First-principles data

formula  space group  case  theory  remark  result  experimental value
Cr2F5  C2/c  no spin  PBE  -  atomic volume 12.1 Å³ per atom  Cr2F5 (C2/c): volume 12.85 Å³/atom (diffraction)
Ga6AlP4As3  R3m  -  PBEsol  -  formation energy per atom -0.38 eV atom⁻¹  -
Sc2YN3  I4/mmm  -  PET-MAD-S 1.6 (machine-learned potential)  without LO-TO splitting  top zone-centre optical mode 585 cm^-1  -
In7AlN3Sb5  P3m1  -  PBEsol  -  atomic volume 26.0 Å³ per atom  -
KBiO2  R-3m  -  WC  -  electron effective mass 0.33 m0  -
Hf2Nb2VC5  R3m  at 3 GPa  PBEsol  -  relative change in volume ΔV/V0 -1.003 %  -
Ba4CaO5  I4/mmm  -  WC  -  harmonic average of the effective mass of holes over crystal directions 1.027 m0  -
Ba4PbSn5O15  P4/mmm  -1% biaxial strain in the (001) plane  PET-OMAD-S (machine-learned potential)  -  atomic volume 13.8 Å³ per atom  -
SnGeO4  Cmmm  -  TASK  -  calculated lowest direct bandgap 2.459 eV  -
TaNb3P4  P3m1  -  PBEsol  -  atomic volume 18.8 Å³ per atom  -
hcp Ag  -  started as hcp  GFN1-xTB (tight binding)  -  θD from elastic constants 208.1 K  Ag (phase not stated): Debye temperature 227.3 K (from elastic constants, zero-temperature limit)
BaPbSn2O6  P4/mmm  -3% uniaxial strain along [110]  AM05  -  calculated lowest direct bandgap 1.288 eV  -
GaAlN2  Pm  -  PW91  -  calculated VBM–CBM gap 1.77 eV  -
PdZnP4  Pc  -  PBE  -  harmonic average of the effective mass of holes over crystal directions 0.726 m0  -
MgZnSe2  P3m1  -  MACE-MPA-0 (machine-learned potential)  -  C44 16.55 GPa; Poisson's ratio from the Hill-averaged bulk and shear moduli 0.324; polycrystalline longitudinal sound velocity 4.347 km s⁻¹; polycrystalline transverse sound velocity 2.220 km s⁻¹; θD from elastic constants 251.5 K  -
CdZnSSe  Pmm2  -  PBE0@PBE  -  calculated VBM–CBM gap 2.50 eV  Cd0.5Zn0.5S0.5Se0.5 (wurtzite, P63mc): band gap 2.43 eV (film, 300 K, optical transmission)
Ir  -  at 20 GPa  PET-OMAD-S (machine-learned potential)  -  atomic volume 13.4 Å³ per atom  Ir (Fm-3m) at ambient pressure: volume 14.15 Å³/atom (diffraction)
In2SeS  Pm  Pm order with 50% unlike pairs  LDA  doubtful: it includes the strain energy of another functional's geometry  formation energy per atom -0.53 eV atom⁻¹  -
Ga5PAs4  R3m  -1% biaxial strain in the (0001) plane  PBE  -  cell parameter a 3.989 angstrom; unit-cell edge length c 49.56 angstrom; density ρ 4.954 g/cm³; mean distance to the closest neighbouring atom 2.441 angstrom; minimum distance from P to its nearest neighbors 2.388 angstrom; maximum distance from P to its first-shell neighbors 2.424 angstrom  -
AlGaSb2  P-4m2  -  PBE  -  atomic volume 30.1 Å³ per atom  -
cubic perovskite LaAlO3  -  +3% biaxial strain in the (111) plane  PBE  without LO-TO splitting  top zone-centre optical mode 600 cm^-1  -
MoSi2C3  P3m1  -  SevenNet-0 (machine-learned potential)  -  atomic volume 11.1 Å³ per atom  -
PbGeO2  P4mm  -  PBE  -  calculated VBM–CBM gap 1.01 eV  -
Ti3Nb3C4  P-3m1  at 5 GPa  revTPSS  -  N(E) within ~0.2 eV of EF 0.401 states/eV per atom  -